BNbO4 (space group I41/amd), (110) surface, 8.8 Å film | PBE (remark: doubtful: it includes the strain energy of another functional's geometry) | surface energy 1.17 J/m²
GaAl4As5 (space group Imm2, #44) | PBEsol (remark: doubtful: it includes the strain energy of another functional's geometry) | formation energy -0.40 eV per atom
Pd2BiSb (space group P-6m2), (11-20) surface, 6.3 Å film | r²SCAN+rVV10 | density of states within about 0.2 eV of the Fermi level 0.635 states/eV per atom
alpha-PbO2-type SnO2 (space group Pbcn), (001) surface, 10.5 Å film | PBEsol | computed smallest direct gap 0.637 eV [experimental value: SnO2 (Pbcn): band gap 3.74 eV (film, optical transmission)]
CdHgZn2SeS3 (space group Pm, #6) | PBEsol | formation energy -0.55 eV per atom
CoAl2 (space group P-3m1, #164) | PBEsol | net magnetic moment 0.16 μB per atom
HfSSe (space group P3m1, #156), neutral Cu_i, 27 atoms per supercell | PBE+D3(BJ) | largest shift of a host atom 0.129 Å
beta-GaS (space group P6_3/mmc, #194), isolated sheet, 1 ML | PBEsol+D3 (remark: doubtful) | hole mass (harmonic mean over directions) 3.606 m_e
Sn3Se2Te (space group Immm, #71), neutral V_Sn (site 2 of 2), 30 atoms per supercell | PBEsol | computed gap between filled and empty levels 0.000 eV
YCl3 (space group P6_3/m, #176) | PET-OMat-S+D3(BJ) (machine-learned potential) | highest zone-centre vibration of the computed cell 271.0 cm⁻¹
TiO2 (space group Pnma, #62), neutral V_O (2-fold site), 24 atoms per supercell | GFN1-xTB (tight binding) (remark: doubtful: it relaxed to a cell whose proportions differ from the given one's by over 8%) | computed widest gap near the Fermi level 1.178 eV | computed gap between filled and empty levels 1.178 eV [experimental value: undoped TiO2 (tetragonal): band gap 3.05 eV]
Ga3PAsSb (space group P3m1, #156) | PBE (remark: without LO-TO splitting) | highest zone-center phonon frequency 335 cm⁻¹
Na3LiB4O8 (space group P1, #1) | PBEsol | mean electron effective mass 0.61 electron masses
Y3TlZnAsP3 (space group R3m, #160) | rev-vdW-DF2 | hole mass (harmonic mean over directions) 0.824 m_e
Sn3SSe5 (space group R3) | PBE+D3(BJ) | mean electron effective mass 0.27 electron masses
CoCuAl2 (space group P4/mmm), neutral Co vacancy, 32-atom cell | PBEsol | mean outward shift of the defect site's first shell of neighbours -0.059 Å | largest shift of a host atom 0.060 Å